Simulation summary

Compound & Symmetry & Case & Functional & Remark & Result & experiment \\
\hline
CaB6 & Pm-3m & (110) surface, 14.6 Å film & r2SCAN & - & vacuum work function 5.13 eV & CaB6 (Pm-3m): work function = 2.86 eV (thermionic emitter) \\
GaAl2B2N5 & R3m & - & r2SCAN & - & calculated largest energy gap near the Fermi level 3.098 eV; calculated gap between the highest occupied and lowest unoccupied levels 3.098 eV & - \\
orthorhombic BaCl2 & Pnma & (010) surface, 7.0 Å film & PBEsol+D3 & - & VBM depth below vacuum 7.09 eV & - \\
GeMg$_2$O$_6$Si & No. 146 & neutral germanium self-interstitial (Ge$_{\mathrm{i}}$), 40-atom supercell, referenced to the pure elements & LDA & doubtful: it includes the strain energy of another functional's geometry & E$_{form}$ 6.76 eV & - \\
Al$_3$InO$_8$Zn$_2$ & No. 8 & gold dopant on a zinc site (Au$_{\mathrm{Zn}}$) (site 2 of 2), 1/4 substitution & PBE+D3(BJ) & doubtful: it includes the strain energy of another functional's geometry & substitutional energy 4.88 eV & - \\
BGaP$_2$(11-20) surface & No. 156 & 7.0 Å thick film & GLLB-SC & - & calculated lowest direct band-gap energy E$_{dir}$ 1.942 eV & - \\
SiSn$_3$ & No. 115 & neutral lithium interstitial (Li$_{\mathrm{i}}$), supercell of 32 atoms, under tin-rich conditions & PBE & doubtful & E$_{form}$ -0.39 eV & - \\
NbBiTe₄(110) & Imma, orthorhombic & slab thickness = 8.5 Å & AM05 & - & calculated band gap 0.00 eV & - \\
Li2PdAl & F-43m & neutral Al vacancy, 64-atom cell & PBEsol & - & average outward displacement of the defect's nearest neighbors -0.226 Å; maximum host-atom displacement 0.689 Å & - \\
NiSi2 & Fm-3m & (111) surface, 9.3 Å film & vdW-DF-cx & - & DOS within ~0.2 eV of E$_F$ 0.352 states/eV per atom & - \\
S$_2$Se$_2$TeZn$_5$ & No. 119 & - & PBE & - & lattice parameter along the a axis 4.046 Å; cell length c 28.34 Å; mass density 4.842 g/cc; avg. NN distance r$_{NN}$ 2.450 Å; minimum interatomic distance 2.393 Å & - \\
MnP-type palladium monosilicide(010) surface & No. 62 & 6.9 Å thick film & PBEsol & - & avg. NN distance r$_{NN}$ 2.374 Å; extent of the slab's atomic coordinates along the surface normal 4.938 Å; minimum interatomic distance 2.348 Å & - \\
tetragonal diiron arsenide(100) surface & No. 129 & 3.7 Å thick film & r2SCAN & - & net magnetic moment μ 1.96 μB per atom & - \\
CuPt-ordered InGaP2 & R3m & - & r2SCAN & - & V/N 23.0 Å³ per atom & - \\
CuPSr(11-20) surface & No. 194 & 8.3 Å thick film & PBE & - & electron affinity 2.66 eV & - \\
c-boron nitride(110) surface & - & 3.8 Å thick film & r2SCAN & - & VBM depth below vacuum 6.45 eV & - \\
Be3CS & P3m1 & neutral O interstitial, under -1.2% of biaxial strain in the (0001) plane (on the ordered crystal's own axes), 35-atom cell, from the pure elements & PBE+D3 & doubtful: it includes the strain energy of another functional's geometry & E$_{form}$ -1.84 eV & - \\
Bi$_2$GaSbTe$_6$ & No. 8 & - & PET-OMat-S (machine-learned potential) & doubtful: it includes the strain energy of another functional's geometry & ΔE$_f$ -0.17 eV per atom & - \\
Hf2TiVO8 & Cm & N substituting for O (next to 1 Hf, 1 Ti and 1 V), 6.25% N & WC & - & net magnetic moment of the simulation cell (spin only) 1 μ_B; highest spin moment of any atom 0.745 μ_B & - \\
GaAlIn₂Se₄ & - & isolated sheet & PBEsol+D3(BJ) & - & electron affinity 3.78 eV & - \\
HfSeTe & - & 2D form & PW91 & - & vacuum work function 4.77 eV & - \\
TaPbSe2 & P-6m2 & (11-20) surface, 3.5 Å film & PBE & - & avg. NN distance r$_{NN}$ 2.677 Å; extent of the slab's atomic coordinates along the surface normal 2.184 Å; minimum interatomic distance 2.559 Å & - \\
Al$_2$GaN$_3$ & No. 36 & indium dopant on a gallium site (In$_{\mathrm{Ga}}$), 1/4 substitution & PBE & - & lattice parameter along the a axis 3.185 Å; lattice constant b 16.59 Å; cell length c 5.138 Å; mean distance between the dopant and its 4 nearest neighbours 2.116 Å; atomic volume change ΔΩ/Ω$_0$ 2.814 % & - \\
2H-TaS2 & P63/mmc & sheet, 3 layers & PBE+D3(BJ) & - & vacuum work function 5.98 eV & TaS2 (P63/mmc): work function = 5.6 eV \\
wurtzite CdTe & P63mc & (10-10) surface, 12.1 Å film & LDA & - & calculated lowest direct band-gap energy E$_{dir}$ 1.028 eV & CdTe (P63mc): band gap = 1.47 eV (film, UV-Vis absorption) \\
copper chromium diselenide (CuCrSe$_2$) & No. 160 & neutral missing chromium atom (v$_{\mathrm{Cr}}$), 28-atom supercell, referenced to the pure elements & LDA & - & E$_{form}$ 0.67 eV & - \\
NbO$_4$V(110) surface & No. 109 & 9.4 Å thick film & PBEsol & - & net magnetic moment μ 0.33 μB per atom & - \\
CoFe$_4$(110) surface & No. 87 & 9.0 Å thick film & PBE & - & avg. NN distance r$_{NN}$ 2.433 Å; extent of the slab's atomic coordinates along the surface normal 7.933 Å; minimum interatomic distance 2.383 Å & - \\
BaTe$_6$Zr & No. 38 & - & vdW-DF-cx & - & DOS within ~0.2 eV of E$_F$ 0.390 states/eV per atom & - \\
Al$_4$Co$_2$NiPt & No. 123 & - & PET-OMat-S (machine-learned potential) & - & ΔE$_f$ -0.69 eV per atom & - \\
Ba2ZrRuO6 & P4/mmm & - & MACE-MPA-0 (machine-learned potential) & - & bulk modulus K 156 GPa & - \\
BaSrNF & R3m & (11-20) surface, 5.8 Å film & PBEsol & - & VBM depth below vacuum 2.24 eV & - \\